1. wurtzite lithium chloride: PBE+D3 mean atomic volume 20.1 Å^3/atom; vs experimental value: LiCl (Fm-3m): volume = 17.00 Å³/atom (diffraction)
2. PdPtSi₄ (R3̄m, no. 166): DFT-PBE mean atomic volume 15.6 Å^3/atom
3. CdHg2Te3 (C2): rev-vdW-DF2 mean atomic volume 32.1 Å^3/atom
4. Mn₂Ni₅Pt (P4/mmm, no. 123): AM05 mean atomic volume 11.4 Å^3/atom
5. ordered Ga₀.₅Al₀.₅N (Pmn2₁, no. 31), pressurized to 2 GPa: TPSS mean atomic volume 11.0 Å^3/atom
6. Ge₄SSe₄Sn (C2/m, no. 12): DFT-PBEsol mean atomic volume 22.0 Å^3/atom
7. S₃SeSnV (P3m1, no. 156), pressurized to 6 GPa: DFT (LDA) mean atomic volume 17.3 Å^3/atom
8. TaNb2N3 (P-6m2): DFT (LDA) mean atomic volume 10.5 Å^3/atom
9. rhombohedral Sb (R-3m), +1.5% biaxial strain in the (0001) plane: DFT (LDA) mean atomic volume 29.3 Å^3/atom; vs experimental value: unstrained Sb (R-3m): volume = 30.21 Å³/atom (299 K, diffraction)
10. ordered ZnS₀.₅Te₀.₅ (P3m1, no. 156), -0.75% biaxial strain parallel to (112̄0): PET-OMat-S (machine-learned potential) mean atomic volume 24.6 Å^3/atom
11. CuTa (Cmcm, no. 63): PET-MAD-S 1.6 (machine-learned potential) (remark: doubtful: it relaxed to a cell whose proportions differ from the given one's by over 8%) mean atomic volume 14.9 Å^3/atom
12. Al₂As₃Ga₂P (Cm, no. 8), -1% [100] uniaxial strain: DFT-PBEsol mean atomic volume 22.0 Å^3/atom
13. CsF₃Hf (Pm3̄m, no. 221): DFT-PBEsol mean atomic volume 16.8 Å^3/atom
14. CLaRe₂Si (Cmcm, no. 63): rSCAN mean atomic volume 16.4 Å^3/atom
15. NbWO5 (Amm2), -2.4% biaxial strain in the (001) plane: SevenNet-0 (machine-learned potential) mean atomic volume 13.8 Å^3/atom
16. ordered Sn₀.₆₂₅Ge₀.₃₇₅ (Cm, no. 8), 62% unlike-species pairs, Cm ordering: DFT-PBEsol mean atomic volume 30.1 Å^3/atom